First-principles data

According to LDA, NpCo2 (#227) (+0.75% (001) biaxial strain) (remark: doubtful) has a mean atomic volume of 13 Å^3/atom. Measurements on unstrained NpCo2 (Fd-3m) find a volume of 14.56 Å³/atom (diffraction).